{"compound": "9R perovskite barium metasilicate", "system": "Rh_Si", "method": "the study of a defect in HSE06 (in r2SCAN's lattice)", "defect's donor level by HSE06, below the conduction-band bottom [eV]": 5.22, "defect's acceptor level by HSE06, above the valence-band top [eV]": 0.86, "defect's deepest level by HSE06, from the nearer band edge [eV]": 1.54}
{"compound": "LaZn3As3", "space_group": "Pnma", "method": "r2SCAN+D4", "density [g/cm³]": 6.29, "energy above competing phases [meV/atom]": -44}
{"compound": "Al2GeSe", "space_group": "I-42d", "method": "r2SCAN", "net moment [μB/atom]": 0.00}
{"compound": "orthorhombic GeS", "space_group": "Pnma", "system": "start: r²SCAN", "method": "GW (G₀W₀@r2SCAN)", "calculated band gap [eV]": 1.70, "experiment": "band gap = 1.59 eV (single crystal, room-temperature absorption)"}
{"compound": "GaAl3N4", "space_group": "Pm", "method": "PBE0", "calculated least direct gap [eV]": 5.67, "density [g/cm³]": 4.04, "energy above competing phases [meV/atom]": 4, "experiment": "Al0.75Ga0.25N (alloy, wurtzite, P63mc): band gap = 5.25 eV (film, 300 K, deep-UV photoluminescence)"}
{"compound": "Y5Al2Te2 (yttrium aluminum telluride)", "space_group": "Cmce", "method": "r2SCAN+rVV10, with faces that a learned potential relaxed and DFT didn't", "formation energy of a 5 nm particle, from slabs that a learned potential relaxed and DFT didn't [eV per atom]": -0.751}
{"compound": "LaSi2", "space_group": "P6/mmm", "method": "r2SCAN", "volume [Å³/atom]": 21.7}
{"compound": "Be15CrS16 (beryllium chromium sulfide)", "space_group": "R3m", "method": "r2SCAN", "remark": "the magnetic order is undecided", "net moment [μB/atom]": 0.12}